Computed values

1. SiO2 (silica) [Imma, #74], (100) biaxial strain, ε = -0.8%: CHGNet 0.3.0 (machine-learned potential) (remark: without LO-TO splitting) top zone-centre optical mode 1226 cm-1; vs measured: unstrained SiO2 (rutile (stishovite), P42/mnm): highest zone-centre phonon 967 cm⁻¹ (Raman scattering)
2. AlPS2Te2 [C2]: PBE+D3(BJ) (remark: without LO-TO splitting) top zone-centre optical mode 511 cm-1
3. HgZn2Te3 [P63mc]: DFT-PBEsol (remark: without LO-TO splitting) top zone-centre optical mode 195 cm-1
4. ordered Si0.5Ge0.5 [P-6m2, #187], uniaxial [11-20] strain of +1.6%: GFN1-xTB (tight binding) (remark: without LO-TO splitting) top zone-centre optical mode 428 cm-1; vs measured: Si0.5Ge0.5 (diamond-type random alloy, Fd-3m): highest zone-centre phonon 490 cm⁻¹ (film, 300 K, Raman scattering)